Simulation summary

| Formula | Symmetry | Case | Theory | Remark | Result | expt. |
|---|---|---|---|---|---|---|
| ZnSiO3 | C2/m, monoclinic | uniaxial strain ∥ [010]: +1% | DFT-r2SCAN | - | lowest Γ-point phonon frequency excluding acoustic modes (imaginary reported as negative) 107.6 cm⁻¹ | - |
| KMgAs | P4/nmm, tetragonal | - | PET-OMat-S (machine-learned potential) | - | lowest Γ-point phonon frequency excluding acoustic modes (imaginary reported as negative) 95.41 cm⁻¹ | - |
| Cu2S | Pn-3m | - | PET-MAD-S 1.6 (machine-learned potential) | - | lowest Γ-point phonon frequency excluding acoustic modes (imaginary reported as negative) -45.13 cm⁻¹ | - |
| MgGa3 | Pm-3m, cubic | - | DFT-PBEsol | - | lowest Γ-point phonon frequency excluding acoustic modes (imaginary reported as negative) 98.68 cm⁻¹ | - |
| ordered Ga0.5Al0.5P0.5Sb0.5 | Pmm2, orthorhombic | - | DFT (LDA) | - | lowest Γ-point phonon frequency excluding acoustic modes (imaginary reported as negative) 73.94 cm⁻¹ | - |
| trirutile-type Li2TiF6 | - | - | DFT-PBE | - | lowest Γ-point phonon frequency excluding acoustic modes (imaginary reported as negative) 76.24 cm⁻¹; ε∞ (isotropic average) 2.425; long-wavelength index of refraction (isotropic average) 1.557; linear birefringence (e-ray index minus o-ray index) 0.020 | - |
| ordered Sc0.5In0.5N | P-3m1, trigonal | uniaxial strain ∥ [0001]: -1.2% | DFT-PBE | - | lowest Γ-point phonon frequency excluding acoustic modes (imaginary reported as negative) 75.92 cm⁻¹ | - |
| CdI2-type SnSe2 | - | (0001) in-plane biaxial strain of +3% | SevenNet-0+D3(BJ) (machine-learned potential) | - | lowest Γ-point phonon frequency excluding acoustic modes (imaginary reported as negative) 118.6 cm⁻¹ | - |
| CuAu-ordered GaP0.5As0.5 | - | - | PET-OMAD-S (machine-learned potential) | - | lowest Γ-point phonon frequency excluding acoustic modes (imaginary reported as negative) 83.53 cm⁻¹ | - |
| PbFe2SnO6 | R3, rhombohedral | - | PET-OMat-S (machine-learned potential) | - | lowest Γ-point phonon frequency excluding acoustic modes (imaginary reported as negative) 84.32 cm⁻¹ | - |
| LaF3 | Pm-3m, cubic | - | DFT-PBE | - | lowest Γ-point phonon frequency excluding acoustic modes (imaginary reported as negative) 74.75 cm⁻¹; ε∞ (isotropic average) 1.984; long-wavelength index of refraction (isotropic average) 1.409; linear birefringence (e-ray index minus o-ray index) 0.000 | LaF3 (P-3c1): refractive index = 1.592 (single crystal, at 1064 nm, 300 K) |
| CsYCd8 | C2/m, monoclinic | - | PET-OMat-S (machine-learned potential) | - | lowest Γ-point phonon frequency excluding acoustic modes (imaginary reported as negative) 23.39 cm⁻¹ | - |
| PbCdSSe | Pmm2, orthorhombic | - | DFT (LDA) | - | lowest Γ-point phonon frequency excluding acoustic modes (imaginary reported as negative) 26.15 cm⁻¹ | - |
| ordered In0.5Ga0.5P0.5Sb0.5 | Pmm2, orthorhombic | - | PET-OMAD-S+D3(BJ) (machine-learned potential) | - | lowest Γ-point phonon frequency excluding acoustic modes (imaginary reported as negative) 50.87 cm⁻¹ | - |
| ordered Ca0.5Sr0.5SnO3 | P4/mmm, tetragonal | - | rigid-ion Morse (force field) | - | lowest Γ-point phonon frequency excluding acoustic modes (imaginary reported as negative) -156.7 cm⁻¹ | - |
| TlKPb2I6 | P4/mmm, tetragonal | at the lattice parameters of CsKPb2I6 | DFT-PBEsol | - | lowest Γ-point phonon frequency excluding acoustic modes (imaginary reported as negative) -50.55 cm⁻¹ | - |
| PdFe3 | Fm-3m | - | EAM (force field) | - | lowest Γ-point phonon frequency excluding acoustic modes (imaginary reported as negative) 207.5 cm⁻¹ | - |
| R8 Si | - | +1% uniaxial deformation along [0001], cell otherwise fixed | DFT-r2SCAN | - | lowest Γ-point phonon frequency excluding acoustic modes (imaginary reported as negative) 152.8 cm⁻¹ | - |
| Sc2CaS4 | Fd-3m, cubic | - | PET-OMAD-S+D3(BJ) (machine-learned potential) | - | lowest Γ-point phonon frequency excluding acoustic modes (imaginary reported as negative) 79.21 cm⁻¹ | - |
| MgBeZn2S4 | R3m, rhombohedral | - | DFT-PBEsol | - | lowest Γ-point phonon frequency excluding acoustic modes (imaginary reported as negative) 52.00 cm⁻¹ | - |
| Fe2CoNi | Amm2 | - | MACE-MPA-0 (machine-learned potential) | doubtful: it relaxed to a cell whose proportions differ from the given one's by over 8% | lowest Γ-point phonon frequency excluding acoustic modes (imaginary reported as negative) 115.9 cm⁻¹ | - |
| ordered Ga0.5Al1.5BN3 | P3m1, trigonal | - | PET-MAD-S 1.6 (machine-learned potential) | - | lowest Γ-point phonon frequency excluding acoustic modes (imaginary reported as negative) 104.8 cm⁻¹ | - |
| hcp Ag | - | - | PET-OMat-S (machine-learned potential) | - | lowest Γ-point phonon frequency excluding acoustic modes (imaginary reported as negative) 65.72 cm⁻¹ | - |
| MoSi2-type AlAu2 | - | at the lattice parameters of MnAu2 | DFT-PBEsol | - | lowest Γ-point phonon frequency excluding acoustic modes (imaginary reported as negative) 98.06 cm⁻¹ | - |
| rosiaite-type PbSb2O6 | - | +2.4% biaxial strain in (10-10), no Poisson relaxation | DFT-PBEsol | - | lowest Γ-point phonon frequency excluding acoustic modes (imaginary reported as negative) 51.91 cm⁻¹; ε∞ (isotropic average) 4.551; long-wavelength index of refraction (isotropic average) 2.133 | unstrained PbSb2O6 (P-31m): refractive index = 2.092 (at 589 nm, in the basal plane, immersion in Cargille liquids) |
| Ti3MoSi4 | Pmmm, orthorhombic | - | PET-OMat-S (machine-learned potential) | - | lowest Γ-point phonon frequency excluding acoustic modes (imaginary reported as negative) -44.67 cm⁻¹ | - |
| antifluorite K2Se | Fm-3m | on the lattice of K2S | PET-MAD-S 1.6+D3(BJ) (machine-learned potential) | - | lowest Γ-point phonon frequency excluding acoustic modes (imaginary reported as negative) 143.0 cm⁻¹ | - |
| TaSi5C5Sn | P3, trigonal | - | PET-OMat-S (machine-learned potential) | - | lowest Γ-point phonon frequency excluding acoustic modes (imaginary reported as negative) 138.9 cm⁻¹ | - |
| TiSiO4 | Cmmm, orthorhombic | - | PET-MAD-S 1.6 (machine-learned potential) | - | lowest Γ-point phonon frequency excluding acoustic modes (imaginary reported as negative) 115.4 cm⁻¹ | - |
| WMo2Si6 | C222 | - | DFT-r2SCAN | - | lowest Γ-point phonon frequency excluding acoustic modes (imaginary reported as negative) 176.2 cm⁻¹ | - |
| rutile TiO2 | P42/mnm | -1.5% biaxial strain in the (001) plane | DFT-PBEsol | - | lowest Γ-point phonon frequency excluding acoustic modes (imaginary reported as negative) 81.16 cm⁻¹ | - |
| CdCO3 | R-3c | on the lattice of MgCO3 | MACE-MPA-0 (machine-learned potential) | - | lowest Γ-point phonon frequency excluding acoustic modes (imaginary reported as negative) -97.49 cm⁻¹ | - |